{"compound": "Sc2Y3", "space_group": "R-3m", "method": "HSE06 hybrid DFT", "computed band gap [eV]": 0.00}
{"compound": "PtRh2Ru(100) surface", "space_group": "I-4m2", "system": "7.6 Å thick layer", "method": "HSE03", "computed band gap [eV]": 0.00}
{"compound": "Zn4Cd2S2Te3Se", "space_group": "Cm", "method": "r2SCANh", "computed band gap [eV]": 1.65}
{"compound": "AuAgRuO5", "space_group": "Imm2", "method": "HSE06+D3(BJ)", "computed band gap [eV]": 1.70}
{"compound": "Zr3RhCo2Ga3", "space_group": "P-62m", "method": "HSE06 hybrid DFT", "computed band gap [eV]": 0.00}
{"compound": "CaLiAs", "system": "(001) surface slab, ~8 Å thick", "method": "PBEsol+D3", "computed band gap [eV]": 0.75}
{"compound": "Ba4SnPbBi5", "space_group": "Pm", "method": "AM05", "computed band gap [eV]": 0.00}
{"compound": "BeZn3S2Te2", "space_group": "Pm", "method": "HSE06 hybrid DFT", "computed band gap [eV]": 1.59}
{"compound": "CdS", "space_group": "R3m", "method": "HSE06 hybrid DFT", "computed band gap [eV]": 2.13, "measured": "CdS (hexagonal, P63mc): band gap = 2.42 eV"}
{"compound": "Sn4NiPd(010) surface", "space_group": "P2_1/c", "system": "13.9 Å thick layer", "method": "r2SCAN meta-GGA", "computed band gap [eV]": 0.00}
{"compound": "ScSbO4", "space_group": "P2_1/c", "method": "HSE06 hybrid DFT", "computed band gap [eV]": 4.18}
{"compound": "GaNb4Sb2(101) surface", "space_group": "I4/mcm", "system": "6.7 Å thick layer", "method": "HSE06 hybrid DFT", "computed band gap [eV]": 0.00}
{"compound": "Ag2Nb3(110) surface", "space_group": "I4/mmm", "system": "7.1 Å thick layer", "method": "HISS", "computed band gap [eV]": 0.00}
{"compound": "1T-PdSe2", "space_group": "P-3m1", "system": "ultrathin sheet, 3 ML", "method": "HSE06+D3(BJ)", "computed band gap [eV]": 0.00, "measured": "PdSe2 (puckered pentagonal layered, Pbca): band gap = 0.67 eV (few layers, film, 12 layers, 300 K, optical absorption)"}
{"compound": "NdP5", "space_group": "P21/m", "system": "(001) surface, 10.4 Å film", "method": "N12", "remark": "doubtful: the result may owe much to the strain of another method's geometry", "computed band gap [eV]": 0.00}
{"compound": "Pd2MgSr(10-10) surface", "space_group": "R-3m", "system": "7.8 Å thick layer", "method": "GGA-PBEsol", "computed band gap [eV]": 0.00}
{"compound": "VZr2Se6", "space_group": "R-3", "system": "ultrathin sheet, 2 ML", "method": "PBEsol+DMFT", "computed band gap [eV]": 0.00}
{"compound": "OsK2O2Cl4(101) surface", "space_group": "I4/mmm", "system": "10.8 Å thick layer", "method": "HSE06 hybrid DFT", "remark": "doubtful: the cells may differ in a second way, such as a distortion that only some of them made, so their differences needn't come from the stated change", "computed band gap [eV]": 3.36}
{"compound": "Zn4Pt2Ba", "system": "(100) surface slab, film thickness ~8 Å, plane indexed on the ordered lattice", "method": "DFT-LDA", "computed band gap [eV]": 0.00}
{"compound": "AuBi", "system": "(001) film, about 12 Å thick, with Pd for the outermost Au", "method": "GGA-PBEsol", "computed band gap [eV]": 0.00}
{"compound": "TiVLiSe4(010) surface", "space_group": "Cm", "system": "3.5 Å thick layer", "method": "r2SCAN meta-GGA", "computed band gap [eV]": 0.68}
{"compound": "B3P2As", "space_group": "P3m1", "method": "GLLB-SC", "computed band gap [eV]": 1.60}
{"compound": "ordered Cd0.4Zn0.6S(010) surface", "space_group": "Cm", "system": "7.8 Å thick layer", "method": "HSE06 hybrid DFT", "computed band gap [eV]": 3.12}
{"compound": "Sn3S4Se2", "space_group": "C2/m", "method": "rev-vdW-DF2", "computed band gap [eV]": 0.63}
{"compound": "Au9Cu2Ag", "space_group": "Cmmm", "method": "HISS", "computed band gap [eV]": 0.00}
{"compound": "Mo2Nb2S3Se5", "space_group": "Cm", "system": "ultrathin sheet, 2 ML", "method": "HSE06+D3(BJ)", "computed band gap [eV]": 0.30}
{"compound": "Sn2In2Sr3(100) surface", "space_group": "Immm", "system": "11.4 Å thick layer", "method": "r2SCAN meta-GGA", "computed band gap [eV]": 0.00}
{"compound": "Nb", "space_group": "P63/mmc", "system": "(10-10) surface, 4.7 Å film", "method": "r2SCAN+rVV10", "computed band gap [eV]": 0.00, "measured": "bulk Nb (phase not stated): band gap = 0 eV (a metal, no gap)"}
{"compound": "SnTe3", "space_group": "P4/nmm", "method": "v2-sregTM", "computed band gap [eV]": 0.00}
{"compound": "AuCu3In", "space_group": "Imma", "method": "HSE06 hybrid DFT", "computed band gap [eV]": 0.00}
{"compound": "MnCr2(11-20) surface", "space_group": "P-3m1", "system": "9.8 Å thick layer", "method": "vdW-DF3-opt1", "computed band gap [eV]": 0.00}
{"compound": "CuFe3Sb4Te4", "space_group": "Pm", "method": "SOGGA", "remark": "not the ground state", "computed band gap [eV]": 0.00}